First-principles data

marcasite-type RuSb2 (No. 58), under biaxial strain of +2.4% in the (001) plane, other dimensions fixed; vdW-DF-C09; min. optical phonon freq. at Γ (imag. as negative) 85.90 1/cm
Nb3ZrC2N2 (No. 164), P-3m1-type order, 25% pairs of dissimilar atoms; SevenNet-l3i5 (machine-learned potential); heat of formation -0.92 eV/atom
Sb (Fm-3m); DFT-r2SCAN; density of states N(E) averaged over approximately EF ± 0.2 eV 0.684 states/eV per atom; ⟨vF⟩ 14.19 10⁵ m/s
TiWO5 (Amm2), -0.75% biaxial strain in the (100) plane; DFT-PBE; volume 13.1 A^3/atom
YPbPS (P4/mmm); DFT-PBE; a-axis lattice constant 4.109 Å; length of lattice vector c 5.842 Å; D_calc 6.045 g/cm3; average nearest-neighbour interatomic distance 2.906 Å
PbSiCSn (No. 25); DFT-PBE; heat of formation 0.39 eV/atom
diamond cubic Si (No. 227); DFT-PBE (remark: without LO-TO splitting); top zone-centre optical mode 502 1/cm [measured: highest zone-centre phonon 520 cm⁻¹ (diamond cubic, single crystal, micro-Raman)]
Mo4SSe7 (No. 6); PBE+D3(BJ); volume 19.4 A^3/atom
pentlandite Co9S8; DFT-r2SCAN; volume 13.5 A^3/atom [measured: volume 14.39 Å³/atom (diffraction)]
SnSSe (Cm), -2% uniaxial strain along [010]; PBE+D3(BJ); a-axis lattice constant 24.70 Å; lattice parameter b 3.678 Å; length of lattice vector c 6.525 Å; D_calc 5.330 g/cm3; average nearest-neighbour interatomic distance 2.625 Å; shortest Sn–neighbor distance in the first coordination shell 2.586 Å
Ni3Pt2Fe5 (No. 10), pressure: 4 GPa; DFT-PBE; net magnetic moment μ 1.58 μB/atom
TiSnPb2O6 (No. 123); BLYP; volume 14.0 A^3/atom
TaN (No. 186); LAK; density of states N(E) averaged over approximately EF ± 0.2 eV 0.146 states/eV per atom
Mo3W (No. 10), [001] axis strained uniaxially by -1.2%; DFT-r2SCAN; a-axis lattice constant 2.746 Å; lattice parameter b 4.488 Å; length of lattice vector c 5.171 Å; D_calc 12.48 g/cm3; average nearest-neighbour interatomic distance 2.706 Å; shortest W–neighbor distance in the first coordination shell 2.708 Å
Hf2SrBaO6 (No. 123), [110] axis strained uniaxially by +1%; DFT-PBEsol; direction-averaged hole mass mh (harmonic mean) 1.196 mₑ; total energy per atom referenced to zero strain 1.101 meV per atom; stress along the uniaxial loading direction (positive for tension) 2.515 GPa
MoWNb (No. 156), (0001) biaxial strain, ε = -2%; DFT-PBE (remark: doubtful: the average over energy may be far from the value at the Fermi level itself, and can even change the other way); density of states N(E) averaged over approximately EF ± 0.2 eV 0.489 states/eV per atom
Nb2Se5 (No. 139); DFT-PBEsol; volume 38.9 A^3/atom
SnBr2, 2D sheet; DFT-r2SCAN; E_vac − E_VBM 6.57 eV
Fe3Co2Ni (P4/mmm); PET-OMat-S (machine-learned potential); volume 11.5 A^3/atom
Be4TiV (F-43m), +2.4% biaxial strain in the (110) plane; CHGNet 0.3.0 (machine-learned potential); total energy per atom referenced to zero strain 8.826 meV per atom; mean in-plane normal stress in the tension-positive convention 5.714 GPa
Ta2ScLuO8 (No. 5), under biaxial strain of -3% in the (001) plane, other dimensions fixed; DFT-PBE (remark: doubtful); conduction-band effective mass 1.55 mₑ
Zn2MgO3 (No. 44); HSE06@PBE; computed energy band gap 3.27 eV [measured: Zn2MgO3 (alloy, P63mc): band gap 3.99 eV (film, optical transmission)]
Pt4GeSi3 (Pm); PET-OMat-S (machine-learned potential) (remark: without LO-TO splitting); top zone-centre optical mode 391 1/cm
Ge2Sn (I-4m2); DFT-r2SCAN; density of states N(E) averaged over approximately EF ± 0.2 eV 0.042 states/eV per atom